Formula; Space group; Case; Method; Remark; Result; measured
WMo3S8; P-6m2; -; HSE; -; "calculated widest DOS gap near the Fermi level EF 1.342 eV; calculated electronic gap between occupied and empty levels 1.342 eV"; -
sodium tin phosphide NaSnP; P6_3mc; (11-20) face, thickness t = 9.8 Å; r²SCAN; -; electron affinity (EA) 3.53 eV; -
Bi2Sb4Se6Te3; -; point defect P_Se (next to 3 Sb) in a sheet, site fraction 1/12; GGA-PBE; -; substitutional energy 1.38 eV; -
Pb2Bi2Te5; Cm; Sn substituting for Bi (site 2 of 2), 1 in 8; r²SCAN; -; substitutional energy 0.28 eV; -
TiPtSe2Te2; -; 2D sheet; GGA-PBEsol; -; "cell length a 3.779 angstrom; thickness excluding van der Waals radii 8.585 angstrom"; -
SnGeSe3S; Pm; -; r²SCAN+D3(BJ); doubtful: the gap is so narrow that the bands may be inverted; conduction-band effective mass 0.28 m_0; -
matlockite (PbFCl); -; -; RPBE; -; calculated VBM–CBM gap 3.50 eV; band gap = 5.2 eV (single crystal, reflection spectroscopy)
Zr2CN; P-6m2; point defect P_N, site fraction 1/8; GGA-PBEsol; -; mean density of states in a window of roughly ±0.4 eV centred on EF 0.293 states/eV per atom; -
Ti2CO2; I-4m2; 2D sheet, 1-layer-thick film; optB88-vdW; -; conduction-band effective mass 0.48 m_0; -
RbMo3Te3; P63/m; La substituting for Rb, 1 in 4; PET-OMat-S (machine-learned potential); -; substitutional energy 0.10 eV; -
Hf2ZrSe3Te3; Cm; 2D sheet, number of layers: 2; PBE+D3(BJ); -; cleaving energy 0.46 J/m2; -
Ga2TeSe; P-6m2; -; PBE+D3(BJ); -; "cell length a 3.937 angstrom; lattice parameter c 16.21 angstrom"; -
hafnium zirconium nitride HfZr2N3; P-3m1; -; vdW-DF-cx; doubtful: it includes the strain energy of another functional's geometry; ΔHf -2.19 eV/atom; -
CsRbNa2Be2F8; P3; -; MS2; doubtful; reciprocal of the direction-averaged inverse hole effective mass 8.673 m_0; -
tungsten nitride WN2; P-6m2; -; PET-OMat-S (machine-learned potential); -; bulk modulus 346 GPa; -
epsilon-GaSe; -; point defect I_Se (site 2 of 2), biaxial ε∥ = -0.75% on (0001), doping level 1/16; PBE+D3(BJ); -; "cell length a 3.751 angstrom; lattice parameter c 16.05 angstrom; average distance from the dopant site to its 3 nearest neighbors 2.788 angstrom; volume change per atom 0.737 %"; -